First-principles data

formula & space group & case & functional & remark & result & experimental value \\
\hline
SnGe$_3$ & C2/m & (001) face, H-terminated 21.4 Å slab & vdW-DF & - & work function φ 4.44 eV & - \\
B1 hafnium nitride & - & neutral interstitial nitrogen ($\mathrm{N_{i}}$), cell size N$_{atoms}$ = 32 & DFT (PBE) & - & greatest distance moved by any host atom 0.330 Å & - \\
cadmium chloride & R$\bar{3}$m & 2D sheet, 1 layer thick & rev-vdW-DF2 & - & formation enthalpy -1.18 eV/atom & - \\
Na$_2$RbCsH$_4$O$_4$ & Cm & - & SevenNet-0 (machine-learned potential) & - & formation enthalpy -1.30 eV/atom & - \\
Al4Hf2C5 & C2/m & - & DFT (PBE) & - & unit cell dimension a 5.768 Å; cell length b 3.330 Å; c-axis lattice parameter 13.79 Å & - \\
SnTiHf$_2$S$_8$ & Cm & - & PET-OMat-S+D3(BJ) (machine-learned potential) & - & volume per atom 21.1 A^3/atom & - \\
WS2 & P63/mmc & sheet, 1 layer & rVV10 & - & cleaving energy 0.47 J m⁻² & - \\
La2MnGa6 & Fm-3m & - & MACE-MPA-0 (machine-learned potential) & without LO-TO splitting & highest phonon wavenumber at q = 0 (without LO–TO splitting) 196 1/cm & - \\
FeTiSr$_2$O$_6$ & Fm$\bar{3}$m & barium atom occupying a strontium lattice site ($\mathrm{Ba_{Sr}}$), 1/8 substitution & DFT (PBEsol) & - & D(E) averaged from about 0.4 eV below to about 0.4 eV above E$_F$ 0.301 states/eV per atom; spin polarisation near the Fermi level -91.37 %; total magnetization of the cell 8 Bohr magnetons; maximum local spin moment 1.525 Bohr magnetons & - \\
SiSn & P-6m2 & - & r2SCAN meta-GGA & - & unit cell dimension a 4.231 Å; c-axis lattice parameter 6.993 Å; density ρ 4.496 g/cm^3; mean NN distance 2.485 Å; smallest separation between two non-hydrogen atoms 2.369 Å & - \\
o-hafnium oxide & Pca2$_1$ & (010) face, slab thickness = 10.1 Å & HSE06@PBE & - & computed bandgap 5.24 eV & bulk HfO2 (amorphous): band gap 5.7 eV (electron energy loss spectroscopy) \\
rock salt gallium nitride & Fm$\bar{3}$m & (001) face, slab thickness = 6.3 Å & DFT (PBEsol) & - & mean NN distance 2.089 Å; height difference between the highest and lowest nuclei in the film 4.234 Å; shortest interatomic distance 2.066 Å & - \\
1T-MnLi$_2$O$_2$ & - & - & MACE-MPA-0 (machine-learned potential) & - & volume per atom 9.7 A^3/atom & volume 9.38 Å³/atom (diffraction) \\
Al$_2$Ni$_2$Co & Imm2 & (010) face, slab thickness = 7.0 Å & DFT (PBE) & - & D(E) averaged from about 0.2 eV below to about 0.2 eV above E$_F$ 1.150 states/eV per atom & - \\
cubic antiperovskite potassium auride oxide & - & - & DFT (PBEsol) & - & volume per atom 28.2 A^3/atom & volume 28.78 Å³/atom (diffraction) \\
Ta2WSi6 & C222 & (001) surface, 19.6 Å film & DFT (PBEsol) & - & D(E) averaged from about 0.2 eV below to about 0.2 eV above E$_F$ 0.495 states/eV per atom & - \\